CePdIn (P-62m): calculated and measured properties

Band gap. In the lab it is 0 eV (a metal, no gap). Calculations give 0.00 eV with r2SCAN and 0.00 eV with PBE.

Density. Experiment gives 8.605 g/cm³ (Fe2P type). Calculations give 8.59 g/cm³ with PBE and 8.54 g/cm³ with r2SCAN.

Volume. Measurements give 22.95 Å³/atom (293 K, diffraction). Calculations give 23.41 Å³/atom with r2SCAN and 23.27 Å³/atom with PBE.